crystal  space group  case  method  remark  highest Γ-point phonon frequency [cm-1]  observed
VPt3  Pm-3m  -2% uniaxial strain along [111]  PBEsol  without LO-TO splitting  203  -
BiTeF  P3m1, no. 156  -  rVV10  without LO-TO splitting  165  -
VFe4AlSi2  R-3m  -1.5% biaxial strain in the (10-10) plane  r2SCAN  without LO-TO splitting  418  -
Ca2N2S  C2/c  +1.6% uniaxial strain along [010]  r2SCAN  doubtful: the differences between the cells may be largely numerical noise or rounding; without LO-TO splitting  1582  -
BeCu₂Cl₄  I4̄2m, no. 121  under 4 GPa  HSE06  without LO-TO splitting  574  -
orthorhombic Cu₂GeSe₃  Imm2, no. 44  (010) biaxial strain, ε = -0.5%  r2SCAN  without LO-TO splitting  271  -
Nb₅Pd  Cmmm, no. 65  (010) biaxial strain, ε = +1%  PET-OMat-S (machine-learned potential)  without LO-TO splitting  221  -
Ba₃SSe₂  Immm, no. 71  -  PET-OMAD-S (machine-learned potential)  without LO-TO splitting  173  -
LaCuAlSi₂  I4mm, no. 107  -  PBEsol  without LO-TO splitting  355  -
Y₂LuAlO₆  R3̄, no. 148  (101̄0) biaxial strain, ε = -2%  r2SCAN  without LO-TO splitting  726  -
BrF₅  Cmc2₁, no. 36  under 4.5 GPa  MACE-MPA-0+D3(BJ) (machine-learned potential)  doubtful: it relaxed to a cell whose proportions differ from the given one's by over 8%; without LO-TO splitting  665  -
PdCu₂Al  F4̄3m, no. 216  -  EAM (force field)  without LO-TO splitting  252  -
ordered In₀.₄Ga₀.₄Al₀.₂As  Imm2, no. 44  using the In₂Ga₂AlSb₅ cell parameters  PBEsol  without LO-TO splitting  261  -
HfMo₃C₂N₂  P3m1, no. 156  -  MACE-MPA-0 (machine-learned potential)  without LO-TO splitting  576  -
Cs₂K₂OI₂  I4/mmm, no. 139  -  PBEsol  without LO-TO splitting  259  -
Ga5PAs4  R3m  -  r2SCAN  without LO-TO splitting  365  -
BeCdSeTe  Pmm2, no. 25  -  PBEsol  without LO-TO splitting  463  -
CdSnP₂ chalcopyrite  -  -  LDA  without LO-TO splitting  349  -
B2 TiCo  -  applied [001]–[110] shear of +4.5%  PET-OMat-S (machine-learned potential)  without LO-TO splitting  233  -
ordered In₀.₅Al₀.₂₅Ga₀.₂₅P₀.₂₅As₀.₇₅  Cm, no. 8  -  r2SCAN  without LO-TO splitting  385  -
Ca4Bi2O  I4/mmm  -  PBEsol  without LO-TO splitting  318  -
ordered Au₂AgZn₀.₅Cd₀.₅  I4/mmm, no. 139  uniaxial [110] strain of +3%  HSE06  without LO-TO splitting  152  -
AuCuGa₂O₄  P6̄m2, no. 187  under 4 GPa  r2SCAN  without LO-TO splitting  764  -
V₃Cu₂  I4/mmm, no. 139  under 3 GPa  PBEsol  without LO-TO splitting  325  -
Au₃VTe₄  P4̄3m, no. 215  using the Ag₃VTe₄ cell parameters  rev-vdW-DF2  without LO-TO splitting  224  -
CdGeSe2  P4/mmm  -  PBEsol  without LO-TO splitting  157  -
rutile-type IrO₂  -  uniaxial [100] strain of +1%  PBEsol  without LO-TO splitting  749  unstrained IrO2 (rutile, P42/mnm): highest zone-centre phonon = 752 cm⁻¹ (Raman scattering)
RuCu₃  Pmmm, no. 47  -  PBEsol  without LO-TO splitting  255  -
CsK2InCl6  R3  -  HSE06  without LO-TO splitting  265  -
V2Ir3  I4/mmm  -  HSE06  without LO-TO splitting  322  -
ordered Cs₀.₅Rb₀.₅CaBi  P4mm, no. 99  -  PBEsol  without LO-TO splitting  184  -
cubic TiS2  Fd-3m  +6.75% shear strain between [110] and [001]  r2SCAN  without LO-TO splitting  392  -